DFT results

Within HSE06, Mg4As2Te [R-3m] is found to have a theoretical minimum direct band gap of 0.76 eV.
Measurements on Cu2MnGeSe4 (Pmn21) find a band gap of 1.48 eV and a density of 5.29 g/cm³ (orthorhombic, calculated from lattice parameters). Within HSE06, wurtzite-stannite Cu2MnGeSe4 is found to have a theoretical minimum direct band gap of 1.40 eV, a mass density of 5.19 g/cc and a ΔE vs. competing phases of -7 meV per atom.
Within HSE06, monoclinic SrMnHf2S6 (strontium manganese hafnium sulfide) [C2/m, no. 12] is found to have a theoretical minimum direct band gap of 2.14 eV and a theoretical energy gap including spin-orbit interaction of 2.14 eV.
monoclinic SrO2 (strontium oxide) [C2/c, no. 15] was studied in HSE06, where its theoretical minimum direct band gap equals 5.34 eV.
tetragonal MgSnAs2 (magnesium tin arsenide) [P-4m2, no. 115] was studied in HSE06, where its theoretical minimum direct band gap equals 0.64 eV and its theoretical energy gap including spin-orbit interaction equals 0.54 eV.
half-Heusler HfPtGe [F-43m] was studied in HSE06, where its theoretical minimum direct band gap equals 1.98 eV and its theoretical energy gap including spin-orbit interaction equals 1.38 eV.
Within HSE06, cubic NaBaHO [F-43m, no. 216] is found to have a theoretical minimum direct band gap of 3.71 eV and a theoretical energy gap including spin-orbit interaction of 3.59 eV.
PbCdTeO6 [P-31c] was studied in HSE06, where its theoretical minimum direct band gap equals 0.60 eV.
Within HSE06, trigonal MgScHfN3 (magnesium scandium hafnium nitride) [P3112, no. 151] is found to have a theoretical minimum direct band gap of 2.48 eV and a theoretical energy gap including spin-orbit interaction of 1.62 eV.
Mg7Mn8Sc4O21 [C2/m] was studied in HSE06, where its theoretical minimum direct band gap equals 3.67 eV, its mass density equals 4.34 g/cc and its ΔE vs. competing phases equals 62 meV per atom.
M-DyTaO4 was studied in HSE06 (remark: 4f levels left out), where its theoretical minimum direct band gap equals 5.91 eV.
Within HSE06, monoclinic Si3SbAs2 [C2/m, no. 12] is found to have a theoretical minimum direct band gap of 1.55 eV and a theoretical energy gap including spin-orbit interaction of 1.46 eV.
Within HSE06, monoclinic IrOsSbTeS2 [P21, no. 4] is found to have a theoretical minimum direct band gap of 1.69 eV and a theoretical energy gap including spin-orbit interaction of 1.11 eV.
When Mg2TiO4 (P4122) is measured, the density is 3.52 g/cm³ (tetragonal). Within HSE06, tetragonal Mg2TiO4 is found to have a theoretical minimum direct band gap of 5.31 eV, a mass density of 3.57 g/cc and a ΔE vs. competing phases of -5 meV per atom.
K2SrCu2Ge2Se6 [C2] was studied in HSE06, where its theoretical minimum direct band gap equals 2.42 eV and its theoretical energy gap including spin-orbit interaction equals 2.35 eV.
Within HSE06, rhombohedral Gd2VO2Se2 [R-3m, no. 166] is found to have a theoretical minimum direct band gap of 2.69 eV and a theoretical energy gap including spin-orbit interaction of 2.44 eV.
orthorhombic Cs2TiS3 (cesium titanium sulfide) [Cmcm, no. 63] was studied in HSE06, where its theoretical minimum direct band gap equals 2.23 eV and its theoretical energy gap including spin-orbit interaction equals 2.23 eV.
Cs2Dy2SeS3 [R-3m] was studied in HSE06 (remark: 4f levels left out), where its theoretical minimum direct band gap equals 2.80 eV and its theoretical energy gap including spin-orbit interaction equals 2.71 eV.
monoclinic ordered ScGa0.5Al0.5Te3 [Cm, no. 8] was studied in r²SCAN, where its theoretical minimum direct band gap equals 0.56 eV.
Within r2SCAN+rVV10, tetragonal GaAl2As3 (gallium aluminum arsenide) [I-4m2, no. 119] is found to have a theoretical minimum direct band gap of 1.75 eV.
tetragonal Ra3SiO5 [I4/mcm, no. 140] was studied in r²SCAN, where its theoretical minimum direct band gap equals 3.85 eV.
Within HSE06, orthorhombic La3VO7 (lanthanum vanadium oxide) [Pnma, no. 62] is found to have a theoretical minimum direct band gap of 3.62 eV and a theoretical energy gap including spin-orbit interaction of 3.60 eV.
Within HSE06, trigonal Na2HfMoO6 (sodium hafnium molybdenum oxide) [P-31c, no. 163] is found to have a theoretical minimum direct band gap of 4.21 eV.
Within HSEsol, rhombohedral ZnSi(BO3)2 [R-3, no. 148] is found to have a theoretical minimum direct band gap of 7.53 eV, a mass density of 4.36 g/cc and a ΔE vs. competing phases of 98 meV per atom.